Calculated properties

Within PBE+D3(BJ), ordered CdSn0.5Ge0.5O3 (No. 146) is found to have a calculated widest gap in the density of states around E_F of 0.798 eV and a calculated E_LUMO − E_HOMO of 0.798 eV.

Experimentally, undoped InGaZnO4 (phase not stated) has a band gap of 3.4 eV. A neutral missing zinc atom (VZn) in InGaZnO4 (indium gallium zinc oxide) (No. 160) (supercell of 28 atoms) was studied in PBEsol, where its calculated widest gap in the density of states around E_F equals 1.376 eV and its calculated E_LUMO − E_HOMO equals 0.000 eV.

A neutral carbon-on-germanium antisite defect (CGe) in GeC (germanium carbide) (No. 187) (supercell of 36 atoms) was studied in PBEsol, where its calculated widest gap in the density of states around E_F equals 0.304 eV and its calculated E_LUMO − E_HOMO equals 0.304 eV.

Measurements on undoped LiIO3 (P63) find a band gap of 4.37 eV (298 K). A neutral Li-on-I antisite in LiIO3 (P63) (30-atom cell) was studied in SCAN, where its calculated widest gap in the density of states around E_F equals 2.370 eV and its calculated E_LUMO − E_HOMO equals 0.000 eV.

Within r2SCAN, a bromine dopant on a sulfur site (BrS) (site 2 of 3) in ordered CdS0.875Se0.125 (No. 65) (1 out of 14) is found to have a calculated widest gap in the density of states around E_F of 0.404 eV and a calculated E_LUMO − E_HOMO of 0.000 eV.

A carbon dopant on a nitrogen site (CN) (site 1 of 4) in GeSi2N4 (No. 11) (dopant: C, 6.25%) was studied in HSE06 (remark: doubtful), where its calculated widest gap in the density of states around E_F equals 2.054 eV.

A chlorine dopant on an oxygen site (ClO) (next to 2 Ga and 1 Lu) in Ga2YLuO6 (No. 44) (dopant: Cl, 8.33%) was studied in r²SCAN+rVV10, where its calculated widest gap in the density of states around E_F equals 3.368 eV and its calculated E_LUMO − E_HOMO equals 0.000 eV.

A calcium dopant on a mercury site (CaHg) in cubic perovskite HgCsF3 (No. 221) (1 out of 7) was studied in HSE06@PBE, where its calculated widest gap in the density of states around E_F equals 3.016 eV and its calculated E_LUMO − E_HOMO equals 3.016 eV.

Zr2PbBaO6 (No. 38) was studied in PBE, where its calculated widest gap in the density of states around E_F equals 3.361 eV and its calculated E_LUMO − E_HOMO equals 3.361 eV.

Experimentally, undoped ZnSe (sphalerite, F-43m) has a band gap of 2.58 eV (at Γ). Within PBE, a neutral O interstitial in zinc-blende ZnSe (F-43m) (32-atom cell) is found to have a calculated widest gap in the density of states around E_F of 1.108 eV and a calculated E_LUMO − E_HOMO of 1.108 eV.

An aluminum dopant on a zinc site (AlZn) (site 5 of 5) in Zn5HgS3Se3 (No. 156) (dopant: Al, 20%) was studied in HSE06, where its calculated widest gap in the density of states around E_F equals 1.334 eV and its calculated E_LUMO − E_HOMO equals 0.000 eV.

Within HSE06, a silicon dopant on an antimony site (SiSb) (site 3 of 4) in a sheet of Sb6SSe4Te4 (dopant: Si, 5.56%) (remark: doubtful) is found to have a calculated widest gap in the density of states around E_F of 0.336 eV and a calculated E_LUMO − E_HOMO of 0.336 eV.

In experiments on undoped SiO2 (quartz, P3121), the band gap is 9.0 eV (approximate). Sb substituting for Si in alpha-quartz SiO2 (P3121) (16.7% Sb) was studied in PBE0, where its calculated widest gap in the density of states around E_F equals 2.581 eV, its calculated E_LUMO − E_HOMO equals 2.436 eV, its total magnetic moment per cell equals 1 μB and its largest local magnetic moment (spin contribution) equals 0.240 μB.

A tellurium dopant on an antimony site (TeSb) in ordered Ga0.5Al0.5As0.5Sb0.5 (No. 25) (doped at 1 in 8, biaxially strained by -3% in the (001) plane (tetragonal {001})) was studied in r2SCAN, where its calculated widest gap in the density of states around E_F equals 0.324 eV and its calculated E_LUMO − E_HOMO equals 0.000 eV.

Experimentally, Si3N4 (P31c) has an optical gap of 5.6 eV (powder, diffuse reflectance edge). alpha-trisilicon tetranitride (No. 159) was studied in B3LYP, where its calculated widest gap in the density of states around E_F equals 6.607 eV and its calculated E_LUMO − E_HOMO equals 6.607 eV.

Measurements on undoped Al2O3 (α (sapphire), R-3c) find a band gap of 8.8 eV. Within PBE0@PBE, a gallium dopant on an aluminum site (GaAl) in corundum (aluminium oxide) (1 out of 16) is found to have a calculated widest gap in the density of states around E_F of 7.961 eV and a calculated E_LUMO − E_HOMO of 7.961 eV.

Within r2SCAN, a sodium dopant on a potassium site (NaK) in Pd2KO3 (No. 166) (1 out of 8) is found to have a calculated widest gap in the density of states around E_F of 0.486 eV and a calculated E_LUMO − E_HOMO of 0.486 eV.

When SnSe (phase not stated) is measured, the band gap is 0.9 eV (indirect, bulk). rock-salt tin(II) selenide was studied in RPBE (remark: doubtful: the k-points may have missed a band edge, or a crossing of bands), where its calculated widest gap in the density of states around E_F equals 0.252 eV and its calculated E_LUMO − E_HOMO equals 0.252 eV.

Zr3GeO8 (I-42m) was studied in HSE06@PBE, where its calculated widest gap in the density of states around E_F equals 6.034 eV and its calculated E_LUMO − E_HOMO equals 6.034 eV.

Within B3LYP, an oxygen dopant on a phosphorus site (OP) in B2PN (No. 115) (1 out of 8) (remark: doubtful) is found to have a calculated widest gap in the density of states around E_F of 1.490 eV, a total magnetic moment per cell of 0.003 μB and a largest local magnetic moment (spin contribution) of 0.001 μB.

AlGa5N6 (No. 8) was studied in PBE, where its calculated widest gap in the density of states around E_F equals 2.041 eV and its calculated E_LUMO − E_HOMO equals 2.041 eV.

Experiment gives MgSnN2 (alloy, Fm-3m) a band gap of 2.3 eV. Within PBE+D3(BJ), MgSnN2 (magnesium tin nitride) (No. 160) is found to have a calculated widest gap in the density of states around E_F of 0.214 eV and a calculated E_LUMO − E_HOMO of 0.000 eV.

Within HSE03, a cadmium dopant on an aluminum site (CdAl) in Al2YLaO6 (No. 44) (1 out of 8) is found to have a calculated widest gap in the density of states around E_F of 4.816 eV, a calculated E_LUMO − E_HOMO of 0.200 eV, a total magnetic moment per cell of 1 μB and a largest local magnetic moment (spin contribution) of 0.178 μB.

Experiment gives undoped CdPSe3 (rhombohedral, R-3) a band gap of 2.28 eV. A sulfur dopant on a phosphorus site (SP) in CdPSe3 (No. 148) (dopant: S, 25%) was studied in HSE06 (remark: doubtful: the run may have ended in a false, metastable or unconverged electronic or spin state), where its calculated widest gap in the density of states around E_F equals 0.515 eV, its calculated E_LUMO − E_HOMO equals 0.000 eV, its total magnetic moment per cell equals 0.500 μB and its largest local magnetic moment (spin contribution) equals 0.096 μB.

A neutral germanium-on-silicon antisite defect (GeSi) (site 4 of 5) in SnSi5Ge6 (No. 6) (supercell of 24 atoms) was studied in LAK, where its calculated widest gap in the density of states around E_F equals 0.731 eV and its calculated E_LUMO − E_HOMO equals 0.731 eV.

Within HSEsol, a silver dopant on a lead site (AgPb) (site 1 of 2) in CdPb2I6 (No. 156) (1 out of 8) is found to have a calculated widest gap in the density of states around E_F of 2.596 eV, a calculated E_LUMO − E_HOMO of 0.000 eV, a total magnetic moment per cell of 1 μB and a largest local magnetic moment (spin contribution) of 0.151 μB.

ordered AlAs0.875Sb0.125 (No. 5) was studied in r2SCAN, where its calculated widest gap in the density of states around E_F equals 1.627 eV and its calculated E_LUMO − E_HOMO equals 1.627 eV.

Within HSE06, SnZrSe4 (No. 164) is found to have a calculated widest gap in the density of states around E_F of 1.006 eV and a calculated E_LUMO − E_HOMO of 1.006 eV.

Experimentally, undoped BiSb3Te6 (alloy, R-3m) has a band gap of 0.17 eV (FTIR absorption edge). A neutral missing tellurium atom (VTe) (site 2 of 6) in BiSb3Te6 (No. 1) (supercell of 30 atoms) was studied in PBE0, where its calculated widest gap in the density of states around E_F equals 1.352 eV and its calculated E_LUMO − E_HOMO equals 1.352 eV.

Bi2Sb2S3Te3 (Cm) was studied in r²SCAN+D3(BJ), where its calculated widest gap in the density of states around E_F equals 0.484 eV and its calculated E_LUMO − E_HOMO equals 0.484 eV.

Within PBEsol+D3(BJ), a carbon dopant on a nitrogen site (CN) (site 3 of 4) in Ge2SiN4 (No. 11) (1 out of 16) is found to have a calculated widest gap in the density of states around E_F of 1.703 eV and a calculated E_LUMO − E_HOMO of 0.292 eV.

A chlorine dopant on an oxygen site (ClO) (next to 4 Ti) in ordered Hf1.5Ti1.5N2O3 (No. 38) (dopant: Cl, 8.33%) was studied in LDA, where its calculated widest gap in the density of states around E_F equals 1.666 eV and its calculated E_LUMO − E_HOMO equals 0.000 eV.